PBE+D3(BJ) predicts that InGaSe₂ (No. 160) has a lattice constant a of 3.894 Å and a c-axis length of 24.34 Å.
DFT (PBEsol) gives NiCo₂S₄ (No. 141) a lattice constant a of 6.506 Å and a c-axis length of 9.188 Å.
DFT (PBE) predicts that Cl replacing C (Cl_C) (site 5 of 5) in Al₄HfZrC₅ (No. 8) (1/15 substitution) has a lattice constant a of 5.838 Å, a lattice parameter b of 3.370 Å, a c-axis length of 14.01 Å, an average bond length at the dopant site (6 nearest neighbors) of 2.688 Å and a volume change per atom of 3.038 %.
DFT (PBEsol) predicts that Cd replacing Cu (Cd_Cu) in sulvanite-type Cu₃TaS₄ (1/12 substitution) has a lattice constant a of 5.463 Å, an average bond length at the dopant site (4 nearest neighbors) of 2.574 Å and a volume change per atom of 2.751 %.
DFT (PBEsol) predicts that PdPtGe (Pm) has a lattice constant a of 6.598 Å, a lattice parameter b of 3.554 Å, a c-axis length of 6.624 Å, a theoretical density of 13.80 g cm⁻³, a mean nearest-neighbour distance of 2.504 Å and a conventional-cell β of 119.6 degrees.
DFT (PBEsol) predicts that Hf₃C₂N (No. 71) has a lattice constant a of 3.233 Å, a lattice parameter b of 4.564 Å, a c-axis length of 9.699 Å, a theoretical density of 13.31 g cm⁻³, a mean nearest-neighbour distance of 2.278 Å and a shortest interatomic distance of 2.276 Å.
DFT (PBEsol) predicts that Ta substituting for Zr in ZrPtGe (F-43m) (1 in 8) has a lattice constant a of 6.119 Å, an average bond length at the dopant site (4 nearest neighbors) of 2.573 Å and a volume change per atom of -0.678 %.
DFT (PBE) gives Bi replacing Sb (Bi_Sb) in Li₂AgSb (No. 63) (1/8 substitution) a lattice constant a of 8.111 Å, a lattice parameter b of 7.418 Å, a c-axis length of 5.547 Å, an average bond length at the dopant site (10 nearest neighbors) of 3.009 Å and a volume change per atom of 0.633 %.
DFT (PBEsol) gives GeSi₅ (No. 119) a lattice constant a of 3.872 Å and a c-axis length of 16.37 Å.
DFT (PBEsol) gives Mo replacing As (Mo_As) in rhombohedral NaAsF₆ (1/4 substitution) a lattice constant a of 5.446 Å, a c-axis length of 14.30 Å, an average bond length at the dopant site (6 nearest neighbors) of 1.881 Å and a volume change per atom of 6.317 %.
DFT (PBEsol) predicts that GaAlP₂ (No. 160) (biaxial ε∥ = +4.5% in (0001) ∥ {111}_cubic) has a lattice constant a of 4.031 Å and a c-axis length of 18.50 Å.
DFT (PBEsol) predicts that a nanosheet of BiSbSTe₂ has a lattice constant a of 4.158 Å, a lattice parameter b of 7.221 Å and a vertical distance between the top and bottom atoms of 6.944 Å.
DFT (PBE) predicts that Mg replacing Si (Mg_Si) (site 4 of 4) in SnSi₄ (No. 12) (1/24 substitution) has a lattice constant a of 7.021 Å, a lattice parameter b of 4.058 Å, a c-axis length of 16.72 Å, an average bond length at the dopant site (4 nearest neighbors) of 2.632 Å and a volume change per atom of 1.475 %.
r2SCAN+rVV10 gives NiPS₃ (No. 12) a lattice constant a of 5.799 Å, a lattice parameter b of 10.04 Å and a c-axis length of 6.622 Å. In the lab, NiPS3 (C2/m) shows a = 5.81 Å (on the paper's own axes).
r2SCAN meta-GGA predicts that N replacing O (N_O) (next to 3 In and 1 Zn) in CdZnIn₄O₈ (No. 216) (12.5% N-doped) has a lattice constant a of 9.112 Å, an average bond length at the dopant site (4 nearest neighbors) of 2.183 Å and a volume change per atom of 0.677 %.
DFT-LDA gives MgZnO2 (P4/mmm) a lattice constant a of 2.970 Å, a c-axis length of 4.190 Å, a theoretical density of 5.469 g cm⁻³, a mean nearest-neighbour distance of 2.095 Å and a shortest interatomic distance of 2.095 Å.
r2SCAN meta-GGA gives lautite (CuAsS) a lattice constant a of 11.34 Å, a lattice parameter b of 3.771 Å and a c-axis length of 5.409 Å. When CuAsS (Pnma) is measured, a = 11.356, b = 3.754, c = 5.453 Å (diffraction, on the paper's own axes).
DFT (PBE) predicts that S substituting for Cl in TiOHCl (Pmm2) (12.5% S) has a lattice constant a of 3.056 Å, a lattice parameter b of 3.061 Å, a c-axis length of 5.525 Å, an average bond length at the dopant site (4 nearest neighbors) of 2.285 Å and a volume change per atom of -0.439 %.
DFT-LDA predicts that LaY (P-6m2) has a lattice constant a of 3.553 Å, a c-axis length of 5.727 Å, a theoretical density of 6.043 g cm⁻³, a mean nearest-neighbour distance of 3.522 Å and a shortest interatomic distance of 3.522 Å.
DFT-LDA gives KScO₂ (No. 166) a lattice constant a of 3.169 Å and a c-axis length of 17.94 Å. Experiment gives it a = 3.22, c = 18.3 Å (α-NaFeO2 type, powder).
PBE+D3(BJ) predicts that TiPtSe₄ (No. 164) has a lattice constant a of 3.646 Å and a c-axis length of 21.56 Å.
DFT (PBE) gives Pt replacing Co (Pt_Co) in P2-NaCoO₂ (No. 194) (1/8 substitution) a lattice constant a of 2.971 Å, a c-axis length of 10.52 Å, an average bond length at the dopant site (6 nearest neighbors) of 2.044 Å and a volume change per atom of 3.572 %.
r2SCAN meta-GGA gives Li₃Cl₂Br (No. 12) a lattice constant a of 6.397 Å, a lattice parameter b of 11.06 Å and a c-axis length of 3.686 Å.
DFT (PBE) predicts that Ta3CN2 (Amm2) has a lattice constant a of 2.935 Å, a lattice parameter b of 9.233 Å, a c-axis length of 5.222 Å, a theoretical density of 13.68 g cm⁻³, a mean nearest-neighbour distance of 2.103 Å and a shortest interatomic distance of 2.050 Å.
DFT (PBEsol) gives P substituting for C in Zr4Al2CS (P-3m1) (1 in 4) a lattice constant a of 3.404 Å, a c-axis length of 14.64 Å, an average bond length at the dopant site (6 nearest neighbors) of 2.464 Å and a volume change per atom of 2.270 %.
DFT (PBEsol) predicts that Sb replacing Cu (Sb_Cu) in CuRh₂S₄ (No. 141) (1/4 substitution) has a lattice constant a of 6.977 Å, a c-axis length of 9.897 Å, an average bond length at the dopant site (4 nearest neighbors) of 2.536 Å and a volume change per atom of 4.914 %.
r2SCAN meta-GGA predicts that B2 MgSc (Pm-3m) has a lattice constant a of 3.598 Å, a theoretical density of 2.469 g cm⁻³, a mean nearest-neighbour distance of 3.116 Å and a shortest interatomic distance of 3.116 Å. Experimentally, MgSc (Pm-3m) has a = 3.597 Å (experiment quoted from Pearson's Handbook).
DFT (PBEsol) gives a substitutional Bi dopant (Bi_Si) in Si (No. 166) (+1% biaxial strain in the (111) plane, 1/32 doping) a lattice constant a of 3.879 Å, a c-axis length of 9.448 Å, an average bond length at the dopant site (4 nearest neighbors) of 2.643 Å and a volume change per atom of 0.770 %.
PBE+D3(BJ) predicts that Sb₂SSeTe (No. 160) has a lattice constant a of 4.058 Å and a c-axis length of 28.23 Å.
DFT (PBE) predicts that W substituting for Nb in Li2BiNbO6 (R-3) (1 in 4) has a lattice constant a of 5.267 Å, a c-axis length of 14.59 Å, an average bond length at the dopant site (6 nearest neighbors) of 1.933 Å and a volume change per atom of 0.724 %.
DFT (PBE) predicts that a nanosheet of HfPt₂S₆ has a lattice constant a of 6.102 Å, a mean nearest-neighbour distance of 2.431 Å, a vertical distance between the top and bottom atoms of 2.776 Å and a mean Pt–neighbor distance (6 nearest neighbors) of 2.415 Å.
DFT-LDA predicts that tetragonal HfO₂ has a lattice constant a of 3.534 Å, a c-axis length of 5.086 Å, a theoretical density of 11.01 g cm⁻³, a mean nearest-neighbour distance of 2.055 Å and a shortest interatomic distance of 2.055 Å. Experimentally, HfO2 (phase not stated) has a density of 10.2 g/cm³.